Relaxed structures from a DFT study of P on O's site in SrBi2Ta2O9 (Cmc21)

They can include metastable forms and reference structures, such as a clean host or a free molecule. Learned potentials proposed many of the starting structures, and made any amorphous part.

A periodic cell (Bi36O161PSr18Ta36, charge +1), relaxed in r2SCAN:
252
Lattice="12.5713 8.3291 0 12.5713 -8.3291 0 0 0 -16.6749" pbc="T T T"
Bi 7.64 -1.542 -16.651
Bi 4.973 1.828 -16.531
Bi 17.615 -1.174 -16.3
Bi 20.048 1.617 -16.346
Bi 7.587 4.436 -16.338
Bi 17.563 4.401 -16.265
O 10.485 -2.682 -15.511
O 14.705 -2.696 -15.51
O 2.11 0.057 -15.529
O 22.971 0.086 -15.502
O 10.456 2.854 -15.506
O 14.689 2.863 -15.515
O 10.804 -5.501 -15.396
O 14.318 -5.514 -15.399
O 10.888 0.062 -15.396
O 14.286 0.063 -15.404
O 10.832 5.607 -15.41
O 14.261 5.609 -15.408
O 6.263 3.043 -15.267
O 6.281 -2.476 -15.243
O 18.943 -2.537 -15.152
O 18.848 0.2 -15.137
O 18.844 2.959 -15.112
O 5.577 0.587 -14.562
O 12.536 -7.192 -14.171
O 16.524 4.573 -14.158
Ta 14.474 -6.989 -14.053
O 12.598 -1.617 -14.07
O 8.604 -0.968 -14.117
O 16.527 -0.955 -14.123
O 12.571 3.949 -14.077
O 8.608 4.572 -14.103
Sr 12.566 -4.121 -14.005
Ta 14.679 -1.364 -14.007
Ta 10.441 -1.349 -14.015
Sr 12.582 1.404 -13.995
Ta 22.967 1.407 -14.001
O 21.14 1.771 -13.982
Ta 10.445 4.178 -14.005
Ta 14.656 4.186 -14.011
Sr 12.527 6.903 -13.986
P 4.377 1.403 -13.716
Bi 7.598 -4.358 -13.452
Bi 17.667 -4.332 -13.526
Bi 20.162 -1.508 -13.503
Bi 17.593 1.247 -13.531
Bi 5.025 -1.578 -13.396
Bi 7.659 1.168 -13.375
O 14.366 -5.632 -12.655
O 14.728 -2.853 -12.737
O 10.465 -2.846 -12.748
O 1.85 -0.118 -12.721
O 23.084 -0.067 -12.734
O 10.428 2.703 -12.738
O 14.691 2.701 -12.746
O 10.92 -5.614 -12.637
O 10.884 -0.048 -12.622
O 14.283 -0.04 -12.61
O 10.843 5.505 -12.608
O 14.28 5.488 -12.606
O 6.333 -2.908 -12.283
O 18.925 -2.796 -12.26
O 18.864 -0.066 -12.349
O 18.858 2.684 -12.307
O 6.53 2.805 -12.251
O 6.376 -0.148 -12.204
O 8.662 -4.564 -11.376
O 8.654 0.989 -11.366
O 16.57 -4.549 -11.289
O 12.601 -3.943 -11.341
O 3.935 -1.706 -11.336
O 21.183 -1.663 -11.31
O 16.54 1.049 -11.311
O 12.55 1.657 -11.309
Sr 12.58 -6.964 -11.178
Ta 10.518 -4.171 -11.239
Ta 14.722 -4.178 -11.236
Sr 12.587 -1.405 -11.223
Ta 23.041 -1.386 -11.206
Ta 10.531 1.39 -11.211
Ta 14.705 1.382 -11.229
Sr 12.563 4.184 -11.185
Ta 14.643 6.941 -11.221
O 12.54 7.124 -11.203
Bi 17.655 -1.254 -10.774
Bi 5.105 1.575 -10.775
Bi 7.586 4.341 -10.769
Bi 7.594 -1.276 -10.661
Bi 20.133 1.528 -10.749
Bi 17.619 4.283 -10.706
O 10.484 -2.695 -9.969
O 14.699 -2.705 -9.963
O 2.115 0.09 -9.96
O 23.035 0.109 -9.959
O 14.675 2.859 -9.958
O 14.286 -5.499 -9.853
O 10.425 2.862 -9.944
O 10.888 -5.484 -9.839
O 10.876 0.06 -9.829
O 14.27 0.06 -9.847
O 10.799 5.601 -9.815
O 14.284 5.605 -9.828
O 18.892 0.074 -9.564
O 18.863 2.851 -9.557
O 6.296 -2.705 -9.528
O 18.846 -2.705 -9.528
O 6.314 0.048 -9.479
O 6.392 2.883 -9.524
O 12.579 -7.17 -8.517
O 12.59 -1.632 -8.53
Ta 14.688 -1.369 -8.456
O 8.651 -1.036 -8.492
O 16.532 -0.997 -8.54
Ta 2.13 1.413 -8.453
O 3.971 1.77 -8.542
O 21.204 1.791 -8.537
O 12.572 3.934 -8.522
O 16.533 4.526 -8.539
Ta 10.486 -6.915 -8.442
Sr 12.598 -4.155 -8.423
Ta 10.506 -1.378 -8.436
Sr 12.591 1.41 -8.411
Ta 10.46 4.183 -8.422
Ta 14.676 4.188 -8.448
O 8.62 4.556 -8.388
Sr 12.573 6.956 -8.425
Bi 17.651 -4.338 -8.01
Bi 20.141 -1.587 -7.975
Bi 5.056 -1.536 -7.974
Bi 7.565 1.223 -7.961
Bi 17.6 1.19 -7.994
Bi 7.566 -4.351 -7.948
O 10.493 -2.861 -7.18
O 14.699 -2.845 -7.176
O 2.13 -0.068 -7.181
O 23.033 -0.074 -7.184
O 10.487 2.681 -7.173
O 14.68 2.7 -7.179
O 10.888 -5.597 -7.053
O 14.286 -5.592 -7.064
O 14.277 -0.049 -7.064
O 14.28 5.508 -7.056
O 10.903 -0.056 -7.048
O 10.906 5.503 -7.042
O 6.316 -2.851 -6.759
O 18.848 -2.861 -6.767
O 18.884 -0.085 -6.776
O 6.319 2.677 -6.782
O 18.837 2.686 -6.785
O 6.287 -0.087 -6.734
O 8.63 -4.541 -5.784
O 21.204 -1.762 -5.775
O 8.635 0.998 -5.756
O 16.533 0.99 -5.795
Sr 12.59 -6.933 -5.653
O 16.539 -4.555 -5.745
Ta 10.482 -4.166 -5.67
Ta 14.7 -4.17 -5.675
O 12.582 -3.916 -5.72
O 3.956 -1.768 -5.747
Ta 2.105 -1.388 -5.673
Ta 10.478 1.379 -5.665
Ta 14.687 1.383 -5.676
O 12.592 1.628 -5.712
Ta 10.483 6.933 -5.677
O 12.58 7.21 -5.74
Sr 12.596 -1.393 -5.644
Sr 12.584 4.156 -5.648
Bi 7.535 -1.206 -5.196
Bi 17.602 -1.207 -5.218
Bi 20.089 1.535 -5.24
Bi 5.053 1.577 -5.2
Bi 7.584 4.348 -5.237
Bi 17.581 4.365 -5.229
O 10.441 -2.69 -4.391
O 14.716 -2.694 -4.397
O 2.111 0.087 -4.394
O 23.022 0.088 -4.398
O 10.458 2.861 -4.401
O 14.737 2.87 -4.406
O 10.872 -5.486 -4.279
O 14.287 -5.496 -4.281
O 10.867 0.056 -4.269
O 14.304 0.064 -4.277
O 10.888 5.619 -4.283
O 14.264 5.619 -4.287
O 6.32 2.905 -4.051
O 6.287 -2.691 -4.009
O 18.862 -2.69 -4.013
O 6.289 0.089 -3.953
O 18.866 0.092 -4.012
O 18.825 2.861 -4.034
O 12.555 -7.149 -2.957
O 12.589 -1.622 -2.994
O 16.543 -1.021 -2.977
O 3.966 1.764 -2.968
O 21.184 1.788 -3.002
O 12.585 3.919 -2.987
O 8.637 4.578 -3.007
O 16.515 4.629 -2.977
Ta 10.473 -6.918 -2.912
Ta 14.696 -6.91 -2.898
Sr 12.582 -4.149 -2.886
Ta 10.498 -1.365 -2.889
Ta 14.686 -1.363 -2.897
O 8.632 -1.027 -2.869
Sr 12.585 1.407 -2.877
Ta 10.476 4.192 -2.897
Ta 14.668 4.19 -2.903
Sr 12.572 6.975 -2.889
Bi 17.671 -4.221 -2.571
Bi 7.553 -4.4 -2.534
Bi 5.013 -1.554 -2.462
Bi 20.145 -1.513 -2.426
Bi 7.601 1.185 -2.37
Bi 17.588 1.215 -2.421
O 10.536 -2.824 -1.598
O 14.652 -2.837 -1.614
O 2.088 -0.067 -1.624
O 23.048 -0.042 -1.615
O 10.473 2.719 -1.616
O 14.698 2.718 -1.628
O 10.832 -5.571 -1.502
O 14.27 -5.598 -1.502
O 10.914 -0.036 -1.503
O 14.276 -0.043 -1.507
O 10.885 5.517 -1.511
O 14.219 5.508 -1.514
O 6.354 -2.842 -1.278
O 18.856 -2.828 -1.261
O 6.327 2.744 -1.336
O 18.849 2.703 -1.263
O 18.904 -0.04 -1.21
O 6.335 -0.131 -1.112
O 16.518 -4.516 -0.261
O 3.923 -1.799 -0.287
O 21.196 -1.708 -0.296
O 8.645 0.995 -0.254
Sr 12.535 -6.936 -0.156
O 8.589 -4.364 -0.228
O 16.527 1.038 -0.247
O 12.586 1.649 -0.185
O 12.549 7.205 -0.168
Ta 10.454 -4.164 -0.115
Ta 14.651 -4.154 -0.123
O 12.589 -3.949 -0.138
Sr 12.58 -1.393 -0.086
Ta 23.05 -1.381 -0.121
Ta 10.479 1.38 -0.117
Ta 14.673 1.389 -0.12
Sr 12.555 4.157 -0.097
Ta 14.661 6.916 -0.142

A periodic cell (Bi36O161PSr18Ta36, charge +3), relaxed in r2SCAN:
252
Lattice="12.5713 8.3291 0 12.5713 -8.3291 0 0 0 -16.6749" pbc="T T T"
Bi 7.557 -1.299 -16.394
Bi 17.541 -1.104 -16.37
Bi 20.076 1.54 -16.385
Bi 17.619 4.308 -16.328
Bi 7.491 4.492 -16.245
O 10.449 -2.728 -15.514
O 14.736 -2.708 -15.501
O 2.263 0.079 -15.503
O 23.067 0.065 -15.491
O 10.467 2.846 -15.515
O 14.679 2.842 -15.517
O 10.876 -5.545 -15.39
O 14.453 -5.518 -15.386
O 10.862 0.046 -15.418
O 14.148 0.064 -15.447
O 10.929 5.598 -15.406
O 14.321 5.606 -15.408
O 6.261 0.021 -15.246
O 18.843 0.134 -15.159
O 5.907 2.688 -15.203
O 6.336 -2.735 -15.125
O 18.855 2.861 -15.134
O 18.771 -2.615 -15.031
O 16.412 -0.832 -14.24
O 8.653 4.619 -14.157
O 12.705 -7.208 -14.077
O 12.544 -1.645 -14.133
Ta 14.568 -1.293 -14.061
O 8.612 -1.048 -14.129
O 12.593 3.95 -14.075
O 16.553 4.504 -14.125
Ta 14.569 -6.96 -14.022
Sr 12.596 -4.152 -14.02
Ta 10.496 -1.391 -14.028
Sr 12.531 1.446 -14.006
Ta 22.953 1.407 -14.015
O 21.146 1.699 -14.034
Ta 10.485 4.181 -14.022
Ta 14.696 4.168 -14.016
Sr 12.584 6.893 -13.998
P 4.938 2.567 -13.929
Bi 7.531 -4.342 -13.55
Bi 5.043 -1.631 -13.551
Bi 7.69 0.963 -13.563
Bi 17.617 1.223 -13.554
Bi 20.212 -1.525 -13.463
Bi 17.174 -3.26 -13.281
O 14.637 -2.796 -12.75
O 10.462 2.706 -12.752
O 10.481 -2.857 -12.742
O 23.101 -0.069 -12.748
O 2.294 -0.05 -12.743
O 5.97 2.35 -12.728
O 14.686 2.707 -12.728
O 10.911 -5.625 -12.644
O 14.4 -5.603 -12.634
O 10.871 -0.058 -12.646
O 14.207 -0.021 -12.635
O 10.89 5.505 -12.622
O 14.323 5.516 -12.636
O 6.363 -0.257 -12.396
O 18.862 -0.112 -12.352
O 6.302 -2.941 -12.335
O 19.049 -2.918 -12.272
O 18.859 2.676 -12.322
O 8.621 0.986 -11.432
O 8.646 -4.568 -11.33
O 16.533 -4.338 -11.319
O 12.59 -3.95 -11.341
O 4.001 -1.798 -11.327
O 21.249 -1.728 -11.317
O 16.509 0.968 -11.31
O 12.543 1.639 -11.289
O 12.637 7.205 -11.348
Sr 12.591 -6.938 -11.184
Ta 10.483 -4.184 -11.239
Ta 14.647 -4.151 -11.204
Ta 2.161 -1.405 -11.231
Sr 12.557 -1.397 -11.194
Ta 10.481 1.387 -11.233
Ta 14.673 1.377 -11.229
Sr 12.608 4.16 -11.227
Ta 10.542 6.94 -11.231
Bi 20.136 1.58 -10.762
Bi 17.612 4.297 -10.758
Bi 7.544 -1.285 -10.745
Bi 17.613 -1.15 -10.643
Bi 4.976 1.509 -10.612
Bi 7.662 4.391 -10.639
O 10.482 -2.709 -9.964
O 2.166 0.087 -9.972
O 23.105 0.089 -9.961
O 10.41 2.864 -9.97
O 14.69 2.858 -9.963
O 14.629 -2.676 -9.947
O 10.926 5.616 -9.852
O 10.909 -5.498 -9.846
O 14.313 -5.489 -9.846
O 10.835 0.054 -9.847
O 14.256 0.06 -9.843
O 14.308 5.613 -9.843
O 6.314 2.876 -9.651
O 6.3 -2.711 -9.557
O 6.272 0.06 -9.573
O 18.906 -2.662 -9.499
O 18.901 0.135 -9.514
O 18.874 2.872 -9.547
O 16.522 -0.994 -8.561
O 3.983 1.757 -8.581
O 21.221 1.773 -8.552
O 12.631 -7.176 -8.531
Ta 10.488 -6.92 -8.453
O 12.569 -1.607 -8.511
O 8.615 -1.029 -8.513
O 12.574 3.919 -8.542
Ta 14.697 4.179 -8.453
O 16.544 4.524 -8.52
O 8.663 4.603 -8.546
Sr 12.587 -4.142 -8.411
Ta 10.47 -1.381 -8.445
Ta 14.659 -1.359 -8.444
Ta 2.1 1.392 -8.435
Sr 12.572 1.393 -8.431
Ta 10.525 4.182 -8.446
Sr 12.604 6.956 -8.425
Bi 7.576 -4.333 -7.983
Bi 17.645 -4.299 -7.971
Bi 5.031 -1.588 -7.971
Bi 7.587 1.179 -7.961
Bi 20.16 -1.52 -7.93
Bi 17.616 1.254 -7.943
O 10.474 -2.861 -7.18
O 14.689 -2.841 -7.18
O 2.16 -0.08 -7.182
O 23.063 -0.07 -7.187
O 10.466 2.705 -7.19
O 14.682 2.701 -7.183
O 10.911 -5.608 -7.068
O 14.315 -5.601 -7.065
O 10.872 -0.05 -7.068
O 14.276 -0.04 -7.06
O 10.904 5.506 -7.063
O 14.281 5.5 -7.068
O 6.322 -2.875 -6.783
O 18.865 -2.846 -6.76
O 6.282 -0.097 -6.787
O 18.879 -0.071 -6.753
O 6.336 2.686 -6.822
O 18.869 2.702 -6.769
O 8.642 -4.567 -5.782
O 16.557 -4.516 -5.804
O 3.97 -1.792 -5.775
O 21.223 -1.754 -5.771
O 8.627 1.009 -5.807
O 16.534 1.027 -5.764
O 12.599 7.196 -5.753
Ta 10.489 -4.188 -5.673
Ta 14.705 -4.167 -5.674
O 12.596 -3.931 -5.737
Ta 2.123 -1.403 -5.67
Sr 12.575 -1.401 -5.655
Ta 10.485 1.38 -5.677
Ta 14.683 1.383 -5.676
O 12.57 1.633 -5.742
Ta 10.506 6.934 -5.674
Sr 12.597 -6.941 -5.64
Sr 12.591 4.155 -5.65
Bi 7.568 -1.235 -5.229
Bi 17.616 -1.22 -5.206
Bi 5.085 1.565 -5.229
Bi 20.148 1.556 -5.197
Bi 7.588 4.346 -5.209
Bi 17.625 4.304 -5.243
O 10.46 -2.712 -4.403
O 14.715 -2.697 -4.398
O 2.138 0.071 -4.394
O 23.047 0.075 -4.393
O 10.461 2.859 -4.404
O 14.697 2.862 -4.404
O 10.884 -5.508 -4.283
O 14.314 -5.502 -4.288
O 10.857 0.052 -4.293
O 14.277 0.059 -4.293
O 10.908 5.609 -4.292
O 14.282 5.607 -4.286
O 6.33 -2.721 -4.033
O 18.891 -2.655 -4.019
O 6.308 0.081 -4.04
O 18.89 0.083 -3.989
O 18.852 2.844 -4.003
O 6.361 2.855 -4.042
O 12.578 -7.186 -2.954
O 12.573 -1.624 -2.998
O 8.629 -1.026 -3
O 16.532 -0.988 -2.987
O 21.204 1.778 -2.997
O 12.59 3.931 -2.956
O 8.641 4.585 -3.023
O 16.54 4.56 -3
Ta 10.484 -6.935 -2.895
Sr 12.591 -4.155 -2.885
Ta 10.485 -1.382 -2.905
Ta 14.68 -1.358 -2.91
Ta 2.128 1.41 -2.897
Sr 12.563 1.404 -2.89
O 3.983 1.754 -2.948
Ta 10.483 4.189 -2.9
Ta 14.681 4.184 -2.906
Sr 12.595 6.958 -2.873
Bi 5.024 -1.655 -2.516
Bi 20.115 -1.565 -2.467
Bi 7.617 1.201 -2.514
Bi 17.608 1.223 -2.477
Bi 7.57 -4.356 -2.443
Bi 17.62 -4.348 -2.429
O 10.51 -2.852 -1.605
O 14.637 -2.82 -1.614
O 2.118 -0.054 -1.603
O 23.005 -0.073 -1.594
O 10.436 2.715 -1.632
O 14.712 2.712 -1.628
O 10.889 -5.604 -1.508
O 14.27 -5.594 -1.516
O 10.881 -0.047 -1.526
O 14.258 -0.039 -1.527
O 10.894 5.52 -1.51
O 14.3 5.514 -1.51
O 6.318 -0.125 -1.307
O 6.301 2.591 -1.291
O 6.315 -2.872 -1.245
O 18.866 -2.858 -1.24
O 18.887 -0.049 -1.236
O 18.842 2.692 -1.231
O 16.537 -4.517 -0.383
O 3.993 -1.736 -0.257
O 8.629 0.967 -0.259
O 8.635 -4.546 -0.238
Sr 12.55 -1.422 -0.159
O 16.494 0.979 -0.211
O 12.566 1.662 -0.233
O 12.594 7.2 -0.154
Sr 12.589 -6.941 -0.149
Ta 10.48 -4.194 -0.124
Ta 14.721 -4.16 -0.141
O 12.598 -3.975 -0.115
O 21.213 -1.889 -0.103
Ta 2.146 -1.406 -0.123
Ta 10.458 1.377 -0.135
Ta 14.639 1.394 -0.147
Sr 12.591 4.165 -0.104
Ta 10.496 6.917 -0.107
Bi 5.056 1.264 -0.041

A periodic cell (Bi36O161PSr18Ta36, atomic moments summing to 0.6 μB), relaxed in r2SCAN:
252
Lattice="12.5713 8.3291 0 12.5713 -8.3291 0 0 0 -16.6749" pbc="T T T"
Bi 5.169 1.507 -16.478
Bi 7.607 -1.262 -16.344
Bi 17.6 -1.225 -16.308
Bi 20.059 1.556 -16.348
Bi 7.561 4.364 -16.288
Bi 17.609 4.365 -16.305
O 10.458 -2.703 -15.516
O 14.699 -2.704 -15.526
O 1.999 0.077 -15.535
O 22.947 0.075 -15.514
O 10.43 2.848 -15.522
O 14.663 2.853 -15.523
O 10.799 -5.515 -15.404
O 14.307 -5.507 -15.393
O 10.888 0.057 -15.415
O 14.266 0.052 -15.412
O 10.825 5.602 -15.412
O 14.252 5.608 -15.41
O 6.369 0.074 -15.199
O 6.321 2.859 -15.161
O 6.375 -2.721 -15.142
O 18.878 -2.635 -15.132
O 18.849 0.112 -15.128
O 18.813 2.867 -15.123
O 12.465 -7.202 -14.142
Ta 14.4 -6.945 -14.056
O 12.573 -1.627 -14.1
O 8.64 -0.985 -14.147
O 16.519 -0.992 -14.122
O 21.098 1.742 -14.055
O 12.541 3.942 -14.093
O 16.513 4.527 -14.139
O 8.6 4.551 -14.109
Sr 12.518 -4.121 -14.021
Ta 10.486 -1.361 -14.019
Ta 14.675 -1.372 -14.022
Sr 12.575 1.412 -13.997
Ta 22.929 1.407 -14.01
Ta 10.452 4.17 -14.014
Ta 14.674 4.185 -14.025
Sr 12.514 6.903 -13.995
P 4.254 1.364 -13.665
Bi 17.615 -4.367 -13.479
Bi 7.514 -4.308 -13.549
Bi 5.066 -1.474 -13.519
Bi 20.116 -1.523 -13.523
Bi 7.577 1.212 -13.532
Bi 17.584 1.24 -13.55
O 14.677 -2.854 -12.752
O 10.455 -2.844 -12.746
O 1.863 -0.07 -12.725
O 23.019 -0.069 -12.739
O 10.439 2.695 -12.743
O 14.664 2.706 -12.749
O 10.853 -5.606 -12.636
O 14.184 -5.597 -12.644
O 10.884 -0.048 -12.626
O 14.265 -0.049 -12.63
O 10.829 5.498 -12.616
O 14.254 5.499 -12.629
O 18.864 -0.05 -12.353
O 6.344 -2.869 -12.293
O 18.868 -2.792 -12.27
O 6.408 -0.154 -12.31
O 18.805 2.72 -12.334
O 6.479 2.817 -12.235
O 16.502 -4.554 -11.351
O 3.934 -1.649 -11.439
O 16.518 1.028 -11.35
O 8.617 -4.543 -11.332
Ta 14.644 -4.179 -11.25
O 12.558 -3.905 -11.302
O 21.167 -1.701 -11.33
O 8.642 0.988 -11.337
O 12.564 1.646 -11.3
Ta 14.646 6.938 -11.255
O 12.525 7.139 -11.258
Sr 12.532 -6.97 -11.185
Ta 10.458 -4.169 -11.236
Sr 12.573 -1.389 -11.211
Ta 23.022 -1.394 -11.223
Ta 10.479 1.383 -11.225
Ta 14.676 1.384 -11.241
Sr 12.557 4.171 -11.203
Bi 17.626 -1.22 -10.77
Bi 20.102 1.569 -10.777
Bi 17.634 4.328 -10.785
Bi 7.554 4.354 -10.785
Bi 7.594 -1.251 -10.741
Bi 5.098 1.582 -10.733
O 10.431 -2.686 -9.964
O 14.684 -2.705 -9.968
O 2.085 0.074 -9.965
O 23.019 0.097 -9.962
O 10.432 2.863 -9.955
O 14.692 2.857 -9.962
O 14.255 -5.503 -9.858
O 14.273 0.056 -9.852
O 14.295 5.609 -9.858
O 10.867 -5.488 -9.844
O 10.878 0.058 -9.836
O 10.808 5.605 -9.829
O 6.29 -2.675 -9.554
O 6.316 0.083 -9.552
O 18.879 0.098 -9.572
O 18.836 2.882 -9.582
O 18.827 -2.693 -9.531
O 6.351 2.895 -9.516
O 3.953 1.759 -8.61
O 21.183 1.788 -8.559
O 12.566 -7.177 -8.522
Ta 10.458 -6.919 -8.454
Ta 14.673 -6.926 -8.47
O 12.577 -1.635 -8.535
Ta 14.676 -1.375 -8.465
O 8.637 -0.988 -8.481
O 16.522 -1.002 -8.546
O 12.574 3.941 -8.539
Ta 14.681 4.188 -8.463
O 16.525 4.566 -8.526
Sr 12.575 -4.155 -8.433
Ta 10.482 -1.371 -8.45
Sr 12.582 1.413 -8.435
Ta 10.454 4.181 -8.44
O 8.618 4.559 -8.419
Sr 12.569 6.948 -8.445
Bi 7.539 -4.346 -7.98
Bi 17.626 -4.317 -7.987
Bi 5.029 -1.567 -7.99
Bi 20.128 -1.578 -7.978
Bi 7.563 1.212 -7.976
Bi 17.594 1.194 -7.98
O 10.479 -2.854 -7.184
O 14.688 -2.849 -7.182
O 2.122 -0.067 -7.188
O 23.014 -0.073 -7.189
O 10.482 2.688 -7.181
O 14.684 2.707 -7.187
O 10.87 -5.601 -7.066
O 14.287 -5.601 -7.075
O 10.904 -0.05 -7.058
O 14.268 -0.049 -7.073
O 10.902 5.505 -7.057
O 14.265 5.512 -7.07
O 6.301 -2.856 -6.779
O 18.836 -2.859 -6.771
O 6.274 -0.083 -6.778
O 18.871 -0.095 -6.78
O 6.301 2.685 -6.776
O 18.833 2.688 -6.794
O 16.528 -4.552 -5.763
O 8.617 -4.534 -5.792
O 3.947 -1.767 -5.77
O 21.197 -1.777 -5.79
O 8.634 0.996 -5.766
O 16.523 1.006 -5.797
Sr 12.576 -6.939 -5.661
Ta 10.466 -4.173 -5.682
Ta 14.683 -4.176 -5.681
O 12.578 -3.929 -5.74
Sr 12.585 -1.404 -5.661
Ta 10.482 1.372 -5.678
Ta 14.675 1.382 -5.688
O 12.587 1.638 -5.735
Sr 12.578 4.157 -5.661
Ta 10.475 6.929 -5.687
Ta 14.67 6.935 -5.684
O 12.569 7.206 -5.75
Bi 7.54 -1.222 -5.24
Bi 17.606 -1.221 -5.208
Bi 5.041 1.569 -5.219
Bi 20.09 1.561 -5.203
Bi 7.549 4.338 -5.215
Bi 17.585 4.345 -5.214
O 10.452 -2.7 -4.403
O 14.702 -2.696 -4.406
O 2.109 0.084 -4.404
O 23.015 0.078 -4.407
O 10.465 2.854 -4.407
O 14.704 2.861 -4.409
O 10.863 -5.498 -4.296
O 14.276 -5.498 -4.285
O 10.89 0.053 -4.287
O 14.284 0.057 -4.289
O 10.877 5.61 -4.293
O 14.26 5.615 -4.292
O 6.292 -2.678 -4.02
O 18.842 -2.694 -4.013
O 6.284 0.08 -4.016
O 18.858 0.096 -4.007
O 6.315 2.858 -4.018
O 18.824 2.876 -4.014
O 12.554 -7.171 -2.967
O 12.577 -1.637 -2.991
O 8.633 -0.991 -2.993
O 16.523 -1.006 -2.978
O 3.952 1.76 -2.974
O 21.174 1.782 -3.01
O 12.58 3.933 -2.973
O 8.62 4.552 -3.009
O 16.515 4.583 -3.016
Ta 10.452 -6.923 -2.917
Ta 14.676 -6.924 -2.903
Sr 12.566 -4.159 -2.885
Ta 10.484 -1.371 -2.905
Ta 14.671 -1.366 -2.909
Sr 12.577 1.411 -2.886
Ta 10.467 4.187 -2.906
Ta 14.668 4.184 -2.906
Sr 12.563 6.961 -2.884
Bi 17.619 -4.324 -2.453
Bi 5.039 -1.557 -2.468
Bi 7.602 1.194 -2.487
Bi 7.525 -4.337 -2.437
Bi 20.119 -1.572 -2.412
Bi 17.579 1.2 -2.422
O 10.481 -2.838 -1.617
O 14.655 -2.85 -1.627
O 2.079 -0.075 -1.627
O 23.013 -0.052 -1.623
O 10.469 2.709 -1.633
O 14.695 2.707 -1.634
O 10.847 -5.587 -1.524
O 14.254 -5.606 -1.506
O 10.902 -0.049 -1.519
O 14.259 -0.05 -1.514
O 10.858 5.507 -1.52
O 14.267 5.507 -1.506
O 6.299 -0.066 -1.255
O 6.345 2.684 -1.278
O 18.835 -2.87 -1.234
O 6.293 -2.841 -1.25
O 18.874 -0.076 -1.215
O 18.822 2.695 -1.231
O 16.522 -4.544 -0.279
O 21.176 -1.764 -0.27
O 8.644 0.989 -0.277
Sr 12.515 -6.949 -0.164
O 8.6 -4.51 -0.245
O 12.567 -3.955 -0.153
O 3.945 -1.707 -0.188
O 16.513 1.011 -0.234
O 12.572 1.649 -0.2
O 12.522 7.18 -0.195
Ta 10.448 -4.176 -0.127
Ta 14.689 -4.169 -0.145
Sr 12.574 -1.413 -0.107
Ta 23.03 -1.39 -0.123
Ta 10.48 1.378 -0.133
Ta 14.665 1.381 -0.125
Sr 12.553 4.166 -0.103
Ta 14.668 6.926 -0.13
